DFT results

Compound & Space group & System & Method & Remark & Result & experimental value \\
\hline
MnGa$_2$S$_4$ (manganese thiogallate) & I-4 & +1.5% biaxial strain in the (001) plane & hybrid DFT (HSE06) & - & magnetic moment 0.71 μB per atom & - \\
ordered Si$_{0.5}$Sn$_{0.5}$ & P6$_3$mc & at 2 GPa & PBE0@PBE & - & calculated smallest direct gap 1.446 eV & - \\
HfLaNaO$_4$ & P4/nmm & - & hybrid DFT (HSE06) & - & calculated band gap 4.88 eV & - \\
Ag$_2$CdGeS$_4$ & I-4 & +2.25% biaxial strain in the (001) plane & PBEsol+D3(BJ) & - & average volume per atom 21.9 A^3/atom & - \\
InO$_3$Sb & R3m & at 1.5 GPa & DFT (LDA) & - & low-frequency dielectric constant 10.5 & - \\
MoNNb & P4/nmm & -1% biaxial strain in the (001) plane & DFT-PBEsol & - & average volume per atom 12.0 A^3/atom & - \\
ordered Rb$_{0.8}$K$_{0.2}$H & R-3m & -3% biaxial strain in the (0001) plane, other dimensions held & DFT-PBEsol & - & lowest Γ-point phonon frequency excluding acoustic modes (imaginary reported as negative) 36.10 1/cm; mean clamped-ion dielectric constant 3.007; isotropically averaged refractive index n(λ → ∞) 1.734; n$_e$ − n$_o$ 0.004 & - \\
CuMgS$_2$Tl & P2/c & at 1.5 GPa & DFT (LDA) & - & calculated smallest direct gap 1.615 eV & - \\
C$_3$In$_2$N$_6$ & C2/m & +3% uniaxial strain along [100] & GW (G0W0@r2SCAN) & - & calculated band gap 2.57 eV & - \\
GeSi$_2$ & P3m1 & - & DFT (LDA) & - & E$_{form}$ 0.01 eV per atom & - \\
AgCd$_3$Nb$_3$Ta$_3$ & Amm2 & - & DFT-PBEsol & - & average volume per atom 18.3 A^3/atom & - \\
rock-salt HfC & Fm-3m & +1% biaxial strain in the (111) plane & DFT (r2SCAN) & - & average volume per atom 12.7 A^3/atom & - \\
AgMgO$_6$Se$_2$ & C2/m & +1.2% uniaxial strain along [100] & DFT-PBEsol & - & average volume per atom 14.7 A^3/atom & - \\
Au$_2$In$_3$Sb & P-4m2 & - & PET-OMat-S (machine-learned potential) & - & C$_{44}$ 6.61 GPa; VRH Poisson's ratio 0.422; isotropic aggregate V$_P$ 2.511 km/s; isotropic aggregate V$_S$ 0.924 km/s; Debye temperature derived from elastic moduli 106.4 K & - \\
Al$_5$Ta$_3$ & Fmm2 & - & MACE-MPA-0 (machine-learned potential) & - & Hill-averaged shear modulus G$_H$ 50.92 GPa; VRH-averaged elastic modulus E 137.2 GPa; VRH Poisson's ratio 0.347; isotropic aggregate V$_P$ 5.056 km/s; isotropic aggregate V$_S$ 2.447 km/s; Debye temperature derived from elastic moduli 321.3 K & - \\
Cu$_4$GeS$_6$Sn & Cm & - & DFT (r2SCAN) & - & average volume per atom 19.1 A^3/atom & - \\
SrTa$_2$O$_6$ (strontium metatantalate) & P-31m & - & evGW0@PBEsol & - & calculated smallest direct gap 6.642 eV & SrTa2O6 (orthorhombic, Pnma): band gap = 4.4 eV \\
C$_4$Hf$_3$Nb & Cmmm & - & DFT (r2SCAN) & - & D$_{calc}$ 11.57 g/cm3; ⟨d$_{NN}$⟩ 2.284 angstrom; lattice parameter a 6.507 angstrom; lattice parameter b 9.182 angstrom; cell length c 3.249 angstrom; avg. NN distance at the Nb site (6 neighbors) 2.273 angstrom & - \\
Ba$_2$FO$_3$Sc & P4/nmm & -2.4% uniaxial strain along [001] & DFT (r2SCAN) & without LO-TO splitting & maximum zone-center phonon frequency (no LO-TO splitting) 613 1/cm & - \\
Na$_2$SScSe$_3$Y & Pm & - & r2SCAN+D3(BJ) & doubtful: it includes the strain energy of another functional's geometry & energy relative to the composition-weighted average of Na$_2$YScSe$_4$ and Na$_2$YScS$_4$ in their P2/m forms 2.135 meV atom⁻¹ & - \\
Al$_3$Ca & Fm-3m & - & DFT (LDA) & - & E$_{form}$ -0.04 eV per atom & - \\
NbSi$_6$TaW & Fmm2 & - & rSCAN & - & average volume per atom 14.2 A^3/atom & - \\
CuGePS & R3m & +2.25% shear strain between [1-100] and [11-20] & DFT (r2SCAN) & without LO-TO splitting & maximum zone-center phonon frequency (no LO-TO splitting) 407 1/cm & - \\
seifertite (SiO2) & Pbcn & - & QSGW & - & calculated smallest direct gap 9.876 eV & SiO2 (P42/mnm): optical gap = 8.75 eV (single crystal, 290 K, optical absorption threshold) \\